{"formula": "tetragonal BeTe₄Zn₃", "sg": "P4̄m2, tetragonal", "case": "(100)-plane biaxial strain: -1.2%", "xc": "r2SCAN", "frequency of the lowest Γ-point optical mode (negative values denote imaginary frequencies) [1/cm]": 50.80, "orientationally averaged electronic relative permittivity εr,∞": 7.589, "direction-averaged n(0)": 2.755}
{"formula": "orthorhombic B₄NbZr", "sg": "Pmma, orthorhombic", "case": "(2,2) superlattice", "xc": "r2SCAN", "average volume per atom [Å³ per atom]": 9.7}
{"formula": "cubic MoNbTaW", "sg": "F4̄3m, cubic", "xc": "PET-OMat-S (machine-learned potential)", "frequency of the lowest Γ-point optical mode (negative values denote imaginary frequencies) [1/cm]": 164.2}
{"formula": "cubic MoNb₂Ti", "sg": "F4̄3m, cubic", "xc": "PBEsol", "K0 [GPa]": 186}
{"formula": "tetragonal ordered Cd₀.₇₅Zn₀.₂₅Se", "sg": "P4̄m2, tetragonal", "xc": "MS1", "hole effective mass mh* harmonically averaged over directions [mₑ]": 0.229}
{"formula": "monoclinic LaO₄Sr", "sg": "Cm, monoclinic", "case": "+2.25% biaxial strain in (100), no Poisson relaxation", "xc": "r2SCAN", "mean nearest-neighbour (NN) spacing [Å]": 2.023, "distance from oxygen to the furthest atom in its first coordination sphere [Å]": 2.624}
{"formula": "KInC2O6", "sg": "R-3", "xc": "GW (G0W0 from HSE06)", "theoretical minimum direct band gap [eV]": 7.820}
{"formula": "rhombohedral As₂Ba₄BrH", "sg": "R3̄m, rhombohedral", "case": "+3% biaxial strain in (0001), no Poisson relaxation", "xc": "DSH", "theoretical minimum direct band gap [eV]": 2.731}
{"formula": "rhombohedral AlIn₆Sb₇", "sg": "R3m, rhombohedral", "xc": "PET-OMat-S (machine-learned potential)", "c44 [GPa]": 15.87, "isotropic Poisson ratio (VRH)": 0.313, "Vickers hardness (empirical model) [GPa]": 2.679, "aggregate compressional wave velocity VP [km s⁻¹]": 3.529, "transverse acoustic velocity vT in polycrystalline form [km s⁻¹]": 1.842, "Debye temperature derived from elastic moduli [K]": 186.6}
{"formula": "tetragonal Ga₃Ir₂Pd", "sg": "P4/mmm, tetragonal", "case": "shear strain of +4.5% between the [100] and [001] directions", "xc": "MACE-MPA-0 (machine-learned potential)", "energy relative to the unstrained structure [meV per atom]": 4.331, "shearing stress [GPa]": 2.150}
{"formula": "triclinic Al₂Ca₂MgSe₆", "sg": "P1, triclinic", "xc": "PBEsol", "remark": "doubtful", "hole effective mass mh* harmonically averaged over directions [mₑ]": 1.497}
{"formula": "rhombohedral Sn₂Te₆Ti", "sg": "R3̄, rhombohedral", "xc": "PBEsol+DMFT", "maximum PM-phase persistent d-shell moment [μB]": 0.157, "largest equal-time local magnetic moment of any d shell [μB]": 1.550, "effective mass enhancement": 1.045}
{"formula": "MoTiSe2Te2", "sg": "P2/m", "xc": "rVV10", "theoretical band-gap energy [eV]": 0.00}
{"formula": "rhombohedral AgBr₃", "sg": "R3̄m, rhombohedral", "xc": "HSE06", "average volume per atom [Å³ per atom]": 32.8}
{"formula": "triclinic S₃Sb₄SeTe₄", "sg": "P1, triclinic", "xc": "PET-OMAD-S+D3(BJ) (machine-learned potential)", "average volume per atom [Å³ per atom]": 25.6}
{"formula": "orthorhombic TaTi₂W₃", "sg": "Cmmm, orthorhombic", "xc": "PBEsol", "average volume per atom [Å³ per atom]": 15.9}
{"formula": "tetragonal AlGa₂InP₄", "sg": "P4̄2m, tetragonal", "xc": "optB88-vdW", "theoretical minimum direct band gap [eV]": 1.214}
{"formula": "tetragonal B₃InSb₄", "sg": "P4̄m2, tetragonal", "xc": "r2SCAN", "density [g/cm3]": 6.072, "mean nearest-neighbour (NN) spacing [Å]": 2.373, "a-axis lattice constant [Å]": 3.885, "c lattice constant [Å]": 11.49, "average distance from the Sb site to its first coordination shell [Å]": 2.322}
{"formula": "rhombohedral AsMgNa", "sg": "R3̄m, rhombohedral", "xc": "PBEsol", "average volume per atom [Å³ per atom]": 23.2, "measured": "AsMgNa (P4/nmm): volume 23.26 Å³/atom (diffraction)"}
{"formula": "monoclinic AlLaTe₂", "sg": "Pm, monoclinic", "case": "-3.6% uniaxial deformation along [001], cell otherwise fixed", "xc": "PBEsol", "theoretical band-gap energy [eV]": 0.34}
{"formula": "tetragonal CdPb₄S₅", "sg": "I4/m, tetragonal", "xc": "PET-OMat-S (machine-learned potential)", "frequency of the lowest Γ-point optical mode (negative values denote imaginary frequencies) [1/cm]": -49.50}
{"formula": "orthorhombic NiTaTi", "sg": "Fmmm, orthorhombic", "xc": "r2SCAN", "average volume per atom [Å³ per atom]": 15.0}
{"formula": "orthorhombic CGe₃Si₂", "sg": "Imm2, orthorhombic", "xc": "MACE-MPA-0 (machine-learned potential)", "frequency of the lowest Γ-point optical mode (negative values denote imaginary frequencies) [1/cm]": 100.7}
{"formula": "Hf2Ir2BiSb", "sg": "P-4m2", "xc": "LDA", "c13 [GPa]": 125.7, "c33 [GPa]": 259.6, "c44 [GPa]": 71.17, "isotropic Poisson ratio (VRH)": 0.320, "aggregate compressional wave velocity VP [km s⁻¹]": 4.291, "transverse acoustic velocity vT in polycrystalline form [km s⁻¹]": 2.209}